DFT results

1. Y2O3 in P6/mmm, started as P321: SevenNet-0 (machine-learned potential) volume 19 Å³ per atom; vs expt.: Y2O3 (Ia-3): volume 15.07 Å³/atom (298 K, diffraction)
2. LaDyFe2O6 in Pmc21: PBE+U volume 12 Å³ per atom
3. NbTaLi₂O₆ in R3, uniaxial strain ∥ [0001]: +3.6%: LDA volume 10 Å³ per atom
4. Zn₄S₂SeTe in P1: Stillinger-Weber (force field) volume 23 Å³ per atom
5. Cd₃Mg₃S₄Se₂ in Cm: WC volume 20 Å³ per atom
6. NiMoP2 in P63/mmc, -1.2% uniaxial strain along [0001]: LDA volume 13 Å³ per atom
7. Mg₈S₇Se in P3m1: PBE volume 24 Å³ per atom
8. Cd₃SeTe₂ in P-3m1: PBEsol volume 26 Å³ per atom